Simulation summary

crystal; space group; system; method; remark; result; experiment
cubic TaNb2; Fd-3m; -; r²SCAN; doubtful: it includes the strain energy of another functional's geometry; enthalpy of formation 0.1 eV per atom; -
tetragonal ScAl2Ga2N5; I-4m2; -; r²SCAN; -; enthalpy of formation -1.3 eV per atom; -
PbTe; Pm-3m; at 4.5 GPa; HSE; -; mean atomic volume 29 Å³/atom; PbTe (Fm-3m) at ambient pressure: volume = 33.61 Å³/atom (298 K, diffraction)
tetragonal NiIrCu6; P4/mmm; +1% biaxial strain in the (001) plane; WC; -; DOS near EF (about ±0.2 eV) 0.712 states/eV per atom; -
tetragonal Hf2Ir2Co2GaAl; P-4m2; -2.4% biaxial strain in the (001) plane, other dimensions held; r²SCAN; doubtful; total magnetic moment per atom 0.2 μB per atom; -
trigonal Ga5AlAs4Sb2; P3m1; +2.4% biaxial strain in the (0001) plane; GGA-PBEsol; -; mean atomic volume 26 Å³/atom; -
orthorhombic Ru3Co; Immm; -; GGA-PBEsol; doubtful: it relaxed to a cell whose proportions differ from the given one's by over 8%; mean atomic volume 13 Å³/atom; -
monoclinic K2AuCuTe2; C2/m; -; LDA (VWN); -; calculated band gap 1.1 eV; -
C12H16Cl2AuN4O2; P-1; -0.8% biaxial strain in the (001) plane; r²SCAN+D3(BJ); -; "maximum distance from Cl to its first-shell neighbors 2.664 Å; (001) out-of-plane strain 0.623 %"; -
monoclinic Sr2CdGeN; P21/m; -; r²SCAN; -; enthalpy of formation -0.6 eV per atom; -
rhombohedral BaMgSn2O6; R3; -; r²SCAN; -; enthalpy of formation -2.3 eV per atom; -
cubic TlYbF3; Pm-3m; -; HSE06+BSE; -; "binding energy of the lowest Q = 0 exciton 0.810 eV; lowest bright exciton energy 4.886 eV; E_onset (α = 10 μm⁻¹) 4.668 eV; spectral reflectance at 589 nm 9.284 %; 589 nm refractive index 1.876"; -
monoclinic InAl2GaSb3As; Pm; +2% biaxial strain in the (001) plane; SevenNet-l3i5 (machine-learned potential); -; mean atomic volume 31 Å³/atom; -
tetragonal PdN2F14; I4/m; +4.5% biaxial strain in the (001) plane, other dimensions held; r²SCAN+D3(BJ); -; "E(ε) − E(0) 2.974 meV/atom; average of the two in-plane principal stresses (tension taken as positive) 1.757 GPa"; -
Tl2YBiS4; P2/m; on the lattice of K2YBiS4; GGA-PBEsol; -; "GH 26.18 GPa; E_VRH 66.59 GPa; polycrystalline Poisson's ratio ν (Hill average) 0.272; longitudinal wave velocity of the polycrystalline aggregate 3.529 km/s; S-wave velocity of the polycrystalline material 1.976 km/s"; -
orthorhombic LaPS; Pnma; +3% uniaxial strain along [100]; r²SCAN; -; "harmonic mean of the directional hole effective masses 2.568 m_e; E(ε) − E(0) 7.454 meV/atom; uniaxial stress σ (positive in tension) 3.320 GPa"; -